Calculated properties

Within r2SCAN+D3(BJ)-ATM, tetragonal Cu<sub>2</sub>PS<sub>4</sub> (I-42m, No. 121) is found to have a volume of 18.9 Å³ per atom.
Within GGA-PBEsol, pyrite-type SnO2 (Pa-3) is found to have a volume of 11.1 Å³ per atom. Experimentally, SnO2 (P42/mnm) has a volume of 11.92 Å³/atom (diffraction).
In3GaN4 (P3m1) was studied in PET-OMat-S (machine-learned potential), where its volume equals 15.0 Å³ per atom.
Within r2SCAN meta-GGA, orthorhombic Na<sub>2</sub>Pd<sub>3</sub>O<sub>4</sub> (Immm, No. 71) (+1% uniaxial strain along [001]) is found to have a volume of 12.3 Å³ per atom.
Within r2SCAN meta-GGA, Cs2SI4Br2 (I4/mmm) is found to have a volume of 40.4 Å³ per atom.
Within HSE06 hybrid DFT, orthorhombic Nb<sub>2</sub>Ir<sub>3</sub> (Immm, No. 71) is found to have a volume of 15.4 Å³ per atom.
cubic ordered Hf<sub>0.75</sub>Ti<sub>0.25</sub>C (Pm-3m, No. 221) was studied in r2SCAN meta-GGA, where its volume equals 12.0 Å³ per atom.
tetragonal ordered Sc<sub>0.75</sub>Ga<sub>0.25</sub>N (I4/mmm, No. 139) (at 10 GPa) was studied in PET-OMat-S+D3(BJ) (machine-learned potential), where its volume equals 10.4 Å³ per atom.
Within PET-OMAD-S (machine-learned potential), Zr2HfIn3 (P4/mmm) is found to have a volume of 21.0 Å³ per atom.
Within DFT-LDA, BaCa (P-3m1) is found to have a volume of 45.4 Å³ per atom.
ScZrN2 (P4/mmm) (-1.5% uniaxial strain along [110]) was studied in GGA-PBEsol, where its volume equals 11.3 Å³ per atom.
trigonal CsScCdBr<sub>6</sub> (P312, No. 149) was studied in DFT-LDA, where its volume equals 35.7 Å³ per atom.
cubic TaMoW<sub>2</sub> (Fm-3m, No. 225) was studied in HSE06 hybrid DFT, where its volume equals 16.2 Å³ per atom.
Within r2SCAN meta-GGA, MgAuCu2 (I-4m2) is found to have a volume of 14.4 Å³ per atom.
tetragonal Al<sub>3</sub>P<sub>2</sub>As (I-4m2, No. 119) (+1% biaxial strain in the (001) plane) was studied in HSE06 hybrid DFT, where its volume equals 21.4 Å³ per atom.
monoclinic Zn<sub>3</sub>Sn<sub>2</sub>SiP<sub>6</sub> (C2, No. 5) was studied in GGA-PBEsol, where its volume equals 21.0 Å³ per atom.
Within GGA-PBEsol, Ti3C2N (P-3m1) (+2.4% uniaxial strain along [1-100]) is found to have a volume of 9.8 Å³ per atom.
tetragonal LaMo<sub>2</sub>Si<sub>2</sub>C (P4/mmm, No. 123) (+2.4% uniaxial strain along [110]) was studied in HSE06 hybrid DFT, where its volume equals 16.3 Å³ per atom.
monoclinic SrIn<sub>2</sub>I<sub>4</sub> (C2/m, No. 12) (at 1 GPa) was studied in AM05, where its volume equals 40.1 Å³ per atom.
Within PBEsol+D3(BJ), tetragonal Cs<sub>2</sub>K<sub>2</sub>Mg<sub>4</sub>SbAs<sub>3</sub> (I4mm, No. 107) is found to have a volume of 28.2 Å³ per atom.
Within PET-OMat-S (machine-learned potential), Ni2Co3Pd (P-6m2) (-0.5% biaxial strain in the (11-20) plane) is found to have a volume of 11.7 Å³ per atom.
hexagonal Ca<sub>2</sub>NCl (calcium nitride chloride) (P6<sub>3</sub>/mmc, No. 194) was studied in PET-OMat-S (machine-learned potential), where its volume equals 19.4 Å³ per atom.
rhombohedral Rh (elemental rhodium) (R-3m, No. 166) was studied in HSE06 hybrid DFT, where its volume equals 13.5 Å³ per atom. As measured, Rh (Fm-3m) has a volume of 13.75 Å³/atom (diffraction).
InGa3N4 (P-4m2) (+0.75% uniaxial strain along [100]) was studied in r2SCAN meta-GGA, where its volume equals 12.4 Å³ per atom.